Calculated properties

| Compound | Symmetry | System | lab value | Method | Remark | Result |
|---|---|---|---|---|---|---|
| Dy2CO | R-3m | (10-17) surface | - | DFT (r2SCAN) | - | E_surf 1.3 J/m2 |
| orthorhombic Ca-Cu-Ga compound Ca2Cu2Ga | #71 | - | - | rev-vdW-DF2 | - | net magnetic moment μ 0.0 μB/atom |
| orthorhombic V-Ni-Ga compound V2NiGa(0 1 0) slab | #71 | - | - | DFT (r2SCAN) | - | E_surf 2.1 J/m2 |
| monoclinic tin selenohypodiphosphate | #7 | - | band gap = 2.0 eV (77 K) | hybrid DFT (HSE06) | - | theoretical min. direct gap 2.15 eV |
| Li6Sr2Mg | P-3m1 | - | - | DFT (r2SCAN) | - | average volume per atom 29 Å³/atom |
| TiSn7O16 | Immm | - | - | hybrid DFT (HSE06) | without LO-TO splitting | ω_max(Γ) 783 cm-1 |
| orthorhombic zirconium nickel arsenide (Zr3NiAs2) | #62 | - | - | DFT (r2SCAN) | - | net magnetic moment μ 0.0 μB/atom |
| SnWO4 | Pnna | (121) surface | - | DFT (r2SCAN) | - | E_surf 0.4 J/m2 |